DFT results

With r2SCAN, we obtain for L10 MnIr a V/N of 13.6 Å³ per atom. Measurements on it find a volume of 13.53 Å³/atom (diffraction). Calculations on famatinite Cu3SbS4 (space group I-42m) with r2SCAN yield a ρ of 4.72 g/cm³, an energy relative to competing phases of 15 meV per atom, a cohesion energy of 3.57 eV atom⁻¹ and a density of states at the Fermi level of 0.12 per eV per atom. Experimentally, it has a density of 4.635 g/cm³ (famatinite, 300 K). Calculations on tetragonal barium iron oxide BaFeO3 (space group P4/mbm) with r2SCAN yield a formation energy from the elements of -2.20 eV atom⁻¹. With the RPA on formation and cohesion (on r²SCAN's orbitals), we obtain for cubic titanium zinc nitride Ti3ZnN (space group Pm-3m) (remark: from hcp Ti) an E_f (RPA) of -0.883 eV atom⁻¹. Calculations on trigonal Cs2Al2Sb2O7 (space group P-3m1) with HSE06 yield a theoretical band gap of 4.72 eV. With r2SCAN, we obtain for monoclinic cesium potassium aluminum oxide CsK2AlO3 (space group C2/m) a compression modulus of 45 GPa. Calculations on tetragonal BaS3 (barium trisulfide) (space group P-421m) with r2SCAN yield a V/N of 25.2 Å³ per atom. In experiments on BaS3 (P21212), the volume is 24.16 Å³/atom (diffraction). With r2SCAN, we obtain for a (101)-oriented surface of ordoñezite (zinc antimonate) a surface energy γ of 1.43 J/m². Calculations on a (221)-oriented surface of cubic intermetallic Ti2MnCu (space group Fm-3m) (without spin polarization) with r2SCAN yield a surface energy γ of 2.38 J/m². With r2SCAN, we obtain for LuCrO3 (space group Pnma) a net spin moment of 0.00 μ_B/atom. With PBEsol, we obtain for Zr3NiO (space group Cmcm) a formation energy from the elements of -1.38 eV atom⁻¹. Calculations on rhombohedral praseodymium iron boride Pr5Fe2B6 (space group R-3m) with r2SCAN yield a V/N of 17.1 Å³ per atom. Calculations on marcasite ruthenium diphosphide with r2SCAN yield a V/N of 14.6 Å³ per atom. Experimentally, it has a volume of 14.42 Å³/atom (diffraction). Calculations on WAl6Ge (space group Pm-3) with r2SCAN yield a rigidity modulus of 100 GPa and a Young's modulus E of 237 GPa. With r2SCAN, we obtain for orthorhombic lithium strontium nickel nitride Li3Sr3Ni4N4 (space group Immm) (remark: the magnetic order is undecided) a maximum local magnetic moment of 0.11 Bohr magnetons, a saturation magnetization of 0.03 T, a magnitude of the spin polarization at the Fermi level of 13 % and a lowest energy among non-FM spin configurations, referenced to FM of -6 meV per magnetic atom. Calculations on Magnéli phase V6O11 with r²SCAN+U yield a maximum local magnetic moment of 1.40 Bohr magnetons, a saturation magnetization of 0.54 T and a lowest energy among non-FM spin configurations, referenced to FM of 5 meV per magnetic atom.